First-principles data

1. TlYSe2 [R-3m, #166], lattice parameters set to ScTlSe2 values: HSE06 calculated smallest direct gap 2.714 eV
2. Mn2RhN [P-6m2]: r²SCAN (remark: doubtful: a missing or small moment may come from starting with too little spin, or none) density of states within about 0.2 eV of the Fermi level 1.129 states/eV per atom, mean Fermi velocity 2.744 10⁵ m/s
3. AsSb2Te4 [R-3m]: rVV10 lowest optical phonon at the zone centre (negative if imaginary) 39.30 cm⁻¹
4. potassium germanium fluoride [P-3m1, #164], under biaxial strain of -1.2% in the (0001) plane: MACE-MPA-0 (machine-learned potential) energy relative to the unstrained cell 0.843 meV/atom, mean in-plane stress, positive in tension -0.772 GPa
5. HgTiMg2 [P4/mmm, #123]: SG4 formation energy -0.08 eV/atom
6. ordered Mg0.5Cd0.5CoNiIn [P-4m2, #115], P = 4 GPa: r²SCAN magnetic moment 0.34 μB/atom
7. Cu4RbFr3 [Pmmm, #47], under biaxial strain of -0.5% in the (001) plane: vdW-DF2 volume 44.9 Å³/atom
8. Bi2FeNb6 [P-62m, #189]: r²SCAN formation energy 0.14 eV/atom
9. ordered Ba0.5Ca0.5SrZnBi2 [Cm, #8], under biaxial strain of +3% in the (001) plane: r²SCAN lattice constant a 18.30 Å, lattice constant b 4.918 Å, lattice constant c 7.782 Å, density 6.265 g/cm³, mean distance to the nearest neighbour 3.072 Å, shortest distance from Ca to its first shell of neighbours 3.213 Å
10. LiBa2AgP2 [P-6m2]: SevenNet-0 (machine-learned potential) shear modulus (Hill average) 19.86 GPa, Young's modulus (Hill average) 52.30 GPa, elastic constant C11 85.43 GPa, elastic constant C12 38.44 GPa, elastic constant C13 32.16 GPa, elastic constant C33 60.76 GPa
11. magnesium tetraboride [Pnma, #62], under biaxial strain of +2.4% in the (001) plane: MS-PBEl volume 9.3 Å³/atom [lab value: unstrained MgB4 (Pnma): volume 9.04 Å³/atom (diffraction)]
12. Ge7C [Pmm2, #25], under biaxial strain of +1% in the (010) plane: r²SCAN volume 20.1 Å³/atom